compound	symmetry	system	functional	remark	result	experimental value
Ba$_{2}$CuGe$_{6}$Ni	Amm2	under 8 GPa	r2SCAN meta-GGA	-	lattice parameter a 6.199 angstrom; b-axis length 6.212 angstrom; unit cell dimension c 9.835 angstrom; volumetric mass density 7.302 g/cm^3; nearest-neighbor distance averaged over all atoms 2.561 angstrom; shortest Ge–X distance (X in the first shell) 2.366 angstrom	-
silver gallium telluride (AgGaTe$_{2}$)	R3m	-	HSE03	-	volume 31.6 Å³ per atom	AgGaTe2 (I-42d): volume = 29.51 Å³/atom (diffraction)
LiNaMoO4	I-4	-	DD-r2SCANH	-	calculated electronic band gap 8.51 eV	-
Al2Se5	I4/m	-	r2SCAN meta-GGA	-	static dielectric constant κ 23.0	-
InGa2AlSb4	Cm	-	HSE06 hybrid DFT	-	calculated electronic band gap 0.88 eV	-
MgHg4STe4	I-4m2	+1.5% biaxial strain in the (001) plane, other dimensions held	DFT (PBEsol)	-	ΔE vs. the undeformed cell 4.079 meV/atom; mean in-plane stress σ$_{∥}$ (positive = tensile) 1.304 GPa	-
AlF$_{6}$Rh	R-3	-	r2SCAN meta-GGA	-	m$_{e}$* 4.65 m₀	-
HfN$_{4}$Zr$_{3}$	Pmmm	-	DFT-LDA	-	electronic DOS in a window of about ±0.2 eV centered on the Fermi energy 0.309 states/eV per atom	-
MnP-type nickel monosilicide	-	-	BEEF-vdW	-	volume 12.3 Å³ per atom	volume = 12.15 Å³/atom (diffraction)
Br$_{6}$Mo	R-3	under 2 GPa	r2SCAN+rVV10	-	volumetric strain -7.875 %	-
NbPdGeSi	Pmn21	-	r2SCAN meta-GGA	-	ΔH$_{f}$ -0.26 eV/atom	-
Ga$_{4}$HgP$_{4}$Te	R3m	-2.4% biaxial strain parallel to (0001)	r2SCAN meta-GGA	-	electronic DOS in a window of about ±0.2 eV centered on the Fermi energy 0.102 states/eV per atom; ΔE vs. the undeformed cell 13.20 meV/atom; mean in-plane stress σ$_{∥}$ (positive = tensile) -3.938 GPa	-
SnSTe	C2/m	-	rev-vdW-DF2	doubtful: it includes the strain energy of another functional's geometry	ΔH$_{f}$ -0.25 eV/atom	-
Cd$_{4}$SeTe$_{3}$	Pm	-	HSE06 hybrid DFT	-	calculated electronic band gap 1.33 eV	-
ZnHf4InC2	P-6m2	-	SevenNet-0 (machine-learned potential)	-	softest optical mode frequency at q = 0 (negative if unstable) 33.26 cm^-1	-
Pt2Mo-type MoNi2	Immm	-3% biaxial strain in the (001) plane	PET-OMAD-S (machine-learned potential)	without LO-TO splitting	highest optical phonon frequency at Γ 281 cm^-1	-